When ordered Co$_{2}$Ga$_{0.5}$Al$_{0.5}$Sn in Pmmm is calculated with PET-OMat-S (machine-learned potential), the cell volume per atom is 14 Å^3/atom.
We ran PET-MAD-S 1.6 (machine-learned potential) on AgInTe$_{2}$ in I$\bar{4}$2m (under biaxial strain of +0.5% in the (110) plane) and found that its cell volume per atom is 35 Å^3/atom. When unstrained AgInTe2 (I-42d) is measured, the volume is 33.02 Å³/atom (diffraction).